We ran r²SCAN on CsLaTi2O6 [P4/mmm] and found that its volume is 16.2 Å³ per atom.

We ran HSEsol on the potassium bismuth oxide KBiO3 [R-3] and found that its volume is 16.5 Å³ per atom.

We ran r²SCAN on the rubidium thallium iodide Rb3Tl4I7 [R3] and found that its volume is 46.6 Å³ per atom.

We ran HSE06 on layered perovskite Sr2TiO4 and found that its volume is 13.5 Å³ per atom. Experiment gives it a volume of 13.58 Å³/atom (diffraction).